Simulation summary

| crystal | symmetry | system | theory | remark | result | measured |
|---|---|---|---|---|---|---|
| D019 Ti3Al | - | - | PET-MAD-S 1.6 (machine-learned potential) | - | lowest zone-center optical phonon frequency (negative if imaginary) 138.9 cm⁻¹ | - |
| Ta3V3GaGe | R3, #146 | +1.5% (10-10) biaxial strain, out-of-plane dimension fixed | PBEsol | - | electronic density of states near the Fermi level (within about 0.2 eV) 1.540 states/eV per atom; strain-induced change in total energy 7.930 meV per atom; mean in-plane stress σ∥ (positive = tensile) 5.614 GPa | - |
| ZrS2 | Pca2_1, #29 | -0.75% uniaxial deformation along [100] | PBEsol | - | volume per atom 19.4 Å^3/atom | - |
| BiCl3 | Pm-3m | -2% biaxial strain in the (001) plane | HSEsol | - | calculated lowest direct band-gap energy E_dir 1.242 eV | - |
| L12 Ni3Fe | Pm-3m, #221 | +1% equibiaxial strain in (001) | SevenNet-l3i5 (machine-learned potential) | - | strain-induced change in total energy 1.517 meV per atom; mean in-plane stress σ∥ (positive = tensile) 2.147 GPa | - |
| CoPt2Ni | Cmmm, #65 | - | EAM (force field) | - | volume per atom 12.8 Å^3/atom | - |
| In2S3 | R-3c | - | PET-OMat-S+D3(BJ) (machine-learned potential) | - | volume per atom 22.2 Å^3/atom | volume 21.83 Å³/atom (diffraction) |
| HgCd3S2Se2 | P3m1, #156 | +1% equibiaxial strain in (0001) | HSE06 | - | calculated bandgap energy 0.88 eV | - |
| Ba2ZrTiO6 | P4/mmm | +1% biaxial strain in the (001) plane | PBE | - | a 5.881 Å; c 4.129 Å; crystal density 5.928 g/cm³; average distance from each atom to its closest neighbor 2.213 Å; shortest Ba–X distance (X in the first shell) 2.931 Å; distance from Ba to its farthest first-shell neighbor 2.940 Å | - |
| InBNAs | P3m1, #156 | - | LAK | doubtful: the cell's symmetry or starting geometry may have kept it from a lower structure | electronic density of states near the Fermi level (within about 0.4 eV) 0.220 states/eV per atom | - |
| TiMoCo6 | P-6m2 | - | EAM (force field) | without LO-TO splitting | highest phonon wavenumber at q = 0 (without LO–TO splitting) 320 cm⁻¹ | - |
| NaSnP | P6_3mc, #186 | - | r2SCAN | - | effective mass of electrons 0.29 mₑ | - |
| RuRh2Co2 | I4/mmm, #139 | - | PBE | - | net magnetic moment μ 0.75 μB/atom | - |
| WS2 | P6_3/mmc, #194 | - | r2SCAN+D3(BJ) | without LO-TO splitting | highest phonon wavenumber at q = 0 (without LO–TO splitting) 444 cm⁻¹ | highest zone-centre phonon 438 cm⁻¹ (at 300 K, by infrared reflectance, on a pressed pellet) |
| HfMoWTiO8 | Pm, #6 | - | PBE | - | net magnetic moment μ 0.16 μB/atom | - |
| Pd4SiGe3 | Pm, #6 | - | PBEsol | - | electronic density of states near the Fermi level (within about 0.2 eV) 0.289 states/eV per atom | - |
| W2Se3Te | Imm2, #44 | -1.2% equibiaxial strain in (010) | PBE+D3(BJ) | - | orientationally averaged effective hole mass (harmonic average) 1.392 mₑ; strain-induced change in total energy 4.179 meV per atom; mean in-plane stress σ∥ (positive = tensile) -2.644 GPa | - |
| Ga3PSb2 | I-4m2 | - | PBE | - | ΔHf -0.18 eV/atom | - |
| InGaPSb | P3m1 | - | PET-OMAD-S (machine-learned potential) | - | volume per atom 26.9 Å^3/atom | - |
| Mg3SbBi | P3m1 | +1.6% biaxial strain in the (0001) plane | PBE+D3(BJ) | - | strain-induced change in total energy 3.860 meV per atom; mean in-plane stress σ∥ (positive = tensile) 1.411 GPa | - |
| TiO2 | Fd-3m, #227 | - | GW (G0W0 from PBE) | - | calculated lowest direct band-gap energy E_dir 5.376 eV | TiO2 (anatase, I41/amd): smallest direct gap 3.5 eV |
| HfSiO4 | P-4m2, #115 | under 5 GPa pressure | PBEsol | - | a 3.298 Å; c 5.284 Å; crystal density 7.816 g/cm³; average distance from each atom to its closest neighbor 1.875 Å; Si-site bond length averaged over the 4 nearest neighbours 1.817 Å | HfSiO4 (hafnon, I41/amd) at ambient pressure: density 6.97 g/cm³ (calculated from X-ray cell, synthetic) |
| hcp La | - | - | PET-OMat-S (machine-learned potential) | - | G_VRH 7.34 GPa; E_VRH 19.78 GPa; c11 29.03 GPa; c12 18.11 GPa; c13 14.17 GPa; c33 45.28 GPa | La (4-layer polytype, P63/mmc): shear modulus 14.3 GPa (CRC handbook value); La (hexagonal, P63/mmc): Young's modulus 38.4 GPa (298 K) |
| Au3PTe4 | I-42m, #121 | - | r2SCAN | - | ΔHf 0.06 eV/atom | - |